formula	space group	case	functional	volume per atom [Å^3/atom]	experiment
CrHf4NbN6	P-3m1	-	GGA-PBEsol	11	-
In₃Ag₅O₄	Pm, no. 6	-	GGA-PBE	19	-
ordered Al₀.₅In₀.₅	P4/mmm, no. 123	-	r²SCAN	21	-
MnFeNi2	Pmmm	-1.2% uniaxial strain along [001]	MEAM (force field)	12	-
zinc-blende SiGe	F-43m	-	GFN1-xTB (tight binding)	23	-
Pb2HfTiO6	I4/m	+0.8% biaxial strain in the (001) plane	GGA-PBEsol	13	-
BiVSe4	Cmcm	-	r²SCAN	31	-
NiFe	Pm-3m	-	r²SCAN	11	NiFe (P4/mmm): volume 11.49 Å³/atom (diffraction)